First-principles data

At the LDA level, a neutral vacant Se site (VSe) in MoSeTe [P-6m2, No. 187] (24-atom cell, from the pure elements) (remark: doubtful: it includes the strain energy of another functional's geometry) shows a defect formation energy of 3.65 eV.

At the GGA-PBE level, Ba2TiSnO6 [Fm-3m] (remark: doubtful: it includes the strain energy of another functional's geometry) shows a heat of formation of -2.56 eV per atom.

At the GGA-PBE level, ordered Na0.5Li0.5Cl [P4/mmm, No. 123] (remark: doubtful: the cell and its end members may not have kept one structure) shows a ΔH_mix relative to NaCl (Fm-3m) and LiCl (Fm-3m) of 38.74 meV/atom.

At the PBE+D3(BJ) level, substitutional N on the C site (NC) in SiC [C2/m, No. 12] (1 in 14) (remark: doubtful) shows a cell spin magnetic moment of 0.404 μB and a largest local magnetic moment (spin contribution) of 0.054 μB.

At the GGA-PBE level, an isolated sheet of zirconium tin titanium selenide (ZrSnTi2Se8) shows a heat of formation of -0.93 eV per atom.

At the LDA level, ZrBr2Cl2 [P2, No. 3] shows a calculated electronic band gap of 2.69 eV.

At the GGA-PBEsol level, a PtGeSe(100) slab [Pca21, No. 29] (12.0 Å film) shows a calculated electronic band gap of 0.00 eV.

According to GGA-PBE, the (0001) surface of Zr3CN [R-3] (10.5 Å film) has a mean density of states in a window of roughly ±0.2 eV centred on E_F of 0.720 states/eV per atom.

At the r²SCAN level, a neutral Cu antisite on the Ru site (CuRu) (site 5 of 5) in Ta6NbRu5Cu2 intermetallic [Pm, No. 6] (28-atom cell, from the pure elements) (remark: doubtful: it includes the strain energy of another functional's geometry) shows a defect formation energy of 1.29 eV.

According to GGA-PBEsol, a neutral vacant C site (VC) in Nb2CSn MAX phase (32-atom cell, from the pure elements) has a defect formation energy of 2.17 eV.

According to GGA-PBE, a (110) film of MnPtSb (about 11 Å thick, with Sc for the outermost Mn) has a magnetic moment per atom of 0.82 μB/atom.

According to PBE+D4, the (010) surface of Ba3P4 [Fdd2] (9.2 Å film) (remark: doubtful: it includes the strain energy of another functional's geometry) has a surface energy of 0.57 J m⁻².

According to GGA-PBEsol, substitutional Al on the Zn site (AlZn) in LiNbO3-type ZnTiO3 [R3c, No. 161] (12.5% Al) has a unit-cell edge length a of 5.053 Å, a lattice parameter c of 13.72 Å, a mean distance between the dopant and its 6 nearest neighbours of 1.931 Å and a volume change per atom of -0.797 %.

At the PET-MAD-S 1.6 (machine-learned potential) level, an isolated sheet of In3Sb3SeS5Te3 shows a heat of formation of -0.43 eV per atom.

In experiments on In0.5Al0.5P (zincblende random alloy, F-43m), the smallest direct gap is 2.6 eV (film, low-temperature optical absorption). According to r²SCAN, an ordered In0.5Al0.5P(11-20) slab [R3m, No. 160] (9.9 Å film) has a calculated electronic band gap of 1.39 eV.

Experimentally, ZnAl2Se4 (I-4) has a bulk modulus of 43.7 GPa (defect chalcopyrite, second-order Birch-Murnaghan fit, high-pressure X-ray diffraction). At the GGA-PBE level, defect chalcopyrite ZnAl2Se4 shows a bulk modulus B of 38 GPa.

According to GGA-PBEsol, neutral interstitial B (B_i) in C14 HfAl2 [P63/mmc, No. 194] (36-atom cell) has a mean density of states in a window of roughly ±0.4 eV centred on E_F of 0.363 states/eV per atom.

According to GGA-PBEsol, Ge6SnC [Cm, No. 8] has a mean density of states in a window of roughly ±0.4 eV centred on E_F of 0.109 states/eV per atom.

According to PBE+D3(BJ), a neutral vacant Pt site (VPt) in hafnium platinum sulfide (HfPtS4) [C2/m, No. 12] (36-atom cell, from the pure elements) has a defect formation energy of 3.97 eV.

According to LDA, Pb6S3SeTe2 [P2/m, No. 10] (remark: doubtful: the gap is so narrow that the bands may be inverted) has a hole effective mass (harmonic mean over directions) of 0.116 m₀.

In experiments on bulk TlCl (CsCl structure, Pm-3m), the smallest direct gap is 3.41 eV (4.2 K, X6+ to X6-). According to WC, a (001)-oriented surface of thallium chloride (TlCl) [Fm-3m, No. 225] (6.5 Å film) has a calculated smallest direct gap of 3.348 eV.

According to GGA-PBE, a (001)-oriented surface of AlCu intermetallic [C2/m, No. 12] (4.3 Å film) has a mean density of states in a window of roughly ±0.2 eV centred on E_F of 0.410 states/eV per atom.

At the GGA-PBE level, an ordered Hf0.5Zr0.5NiSn(11-20) slab [R3m, No. 160] (4.3 Å film) shows an E_vac − E_CBM of 3.82 eV.

According to GGA-PBE, Sn substituting for Ga (4-fold site) in RbGa3 [F222] (1 in 18) (remark: doubtful) has a calculated energy separation between the highest filled and lowest empty states of 0.000 eV.

At the GGA-PBEsol level, Cd6SeS5 [Cm, No. 8] shows a bulk modulus B of 60 GPa.

At the GGA-PBEsol level, an isolated sheet of indium gallium telluride (In5GaTe6) shows a valence band maximum below the vacuum level of 5.41 eV.

At the HSEsol level, a neutral Cr antisite on the Si site (CrSi) in a sheet of CrSiTe3 (30-atom cell) (remark: doubtful) shows an E_vac − E_CBM of 4.96 eV.

At the MACE-MPA-0 (machine-learned potential) level, ZrTa7C8 [P2/m] shows a bulk modulus B of 370 GPa.

At the r²SCAN+rVV10 level, SbPO4 [P21/m, No. 11] shows a hole effective mass (harmonic mean over directions) of 0.916 m₀.

According to GGA-PBE, an isolated sheet of TaMo3Se5S3 (remark: doubtful) has a mean density of states in a window of roughly ±0.4 eV centred on E_F of 0.366 states/eV per atom.

According to r²SCAN, substitutional As on the Sn site (AsSn) in ordered Sn0.25Si0.75 [R3m, No. 160] (25% As) has a unit-cell edge length a of 3.984 Å, a lattice parameter c of 19.91 Å, a mean distance between the dopant and its 4 nearest neighbours of 2.479 Å and a volume change per atom of -2.877 %.

According to r²SCAN+rVV10, a cubic VC(001) slab (22.6 Å film) has a mean density of states in a window of roughly ±0.2 eV centred on E_F of 0.546 states/eV per atom.